cubic RbFeCl3 in Pm-3m, uniaxial strain ε = +0.75% along [001] by PET-OMat-S (machine-learned potential) -> atomic volume 25.1 Å³ per atom
LaPtIn4Ga2 in P4/mmm, +3% biaxial strain in the (001) plane by DFT-r2SCAN -> atomic volume 23.6 Å³ per atom
Ga3Al3N4P2 in P3m1 by PET-OMat-S (machine-learned potential) -> atomic volume 13.8 Å³ per atom
monoclinic CoNiAuAgSn4 in Cm by DFT-PBEsol -> atomic volume 19.1 Å³ per atom
orthorhombic CsKMoOF5 in Imm2, +1% (010) biaxial strain by DFT-r2SCAN -> atomic volume 19.6 Å³ per atom
orthorhombic BaAgLiSe2 in Cmme by DFT-r2SCAN -> atomic volume 25.1 Å³ per atom
trigonal In3AlGa2P3Sb3 in P31c by DFT-r2SCAN -> atomic volume 27.3 Å³ per atom
rhombohedral tantalum disulfide (TaS2) in R-3m by rev-vdW-DF2 -> atomic volume 19.3 Å³ per atom [measured: TaS2 (Fmm2): volume = 35.06 Å³/atom (diffraction)]
trigonal ytterbium oxysulfide (Yb2O2S) in P-3m1, pressurized to 12 GPa by DFT-HSE06 -> atomic volume 14.2 Å³ per atom
triclinic C26H10N4 in P-1, pressurized to 4 GPa by PET-OMat-S+D3(BJ) (machine-learned potential) -> atomic volume 9.0 Å³ per atom [measured: C26H10N4 (P-1) at ambient pressure: volume = 12.45 Å³/atom (100 K, diffraction)]
Sc3As2Se in P63/mmc by PET-OMat-S (machine-learned potential) -> atomic volume 20.8 Å³ per atom
trigonal Cd2Hg3ZnS6 in P3m1 by DFT-HSE06 -> atomic volume 24.9 Å³ per atom
NiHf in P31m by mBEEF -> atomic volume 15.4 Å³ per atom
FeCoSi in P63/mmc by DFT-r2SCAN -> atomic volume 11.1 Å³ per atom
tetragonal Hf2N2O in I4/mmm by PBEsol+U -> atomic volume 17.1 Å³ per atom
CaYSe2 in Imma by DFT-r2SCAN -> atomic volume 24.8 Å³ per atom
orthorhombic Li5NCl2 in Immm by PET-OMAD-S+D3(BJ) (machine-learned potential) -> atomic volume 14.1 Å³ per atom
tetragonal Ru3Ni2Cu in P4mm, -2.25% (001) biaxial strain by DFT-PBEsol -> atomic volume 12.0 Å³ per atom
LaBi in P4/mmm, at 1.5 GPa by DFT-r2SCAN -> atomic volume 31.6 Å³ per atom
AuHg2GaTe4 in I-42m by DFT-PBEsol -> atomic volume 31.9 Å³ per atom
AlB2-type vanadium diboride, -1.6% (0001) biaxial strain by DFT-PBEsol -> atomic volume 7.5 Å³ per atom [measured: unstrained VB2 (P6/mmm): volume = 7.82 Å³/atom (diffraction)]
NbSn in Pm-3m by optPBE-vdW -> atomic volume 20.1 Å³ per atom
tetragonal TiCoC2 in P4/nmm by DFT-r2SCAN -> atomic volume 9.2 Å³ per atom
rhombohedral CrRuIrGa in R3m by DFT-PBEsol -> atomic volume 13.3 Å³ per atom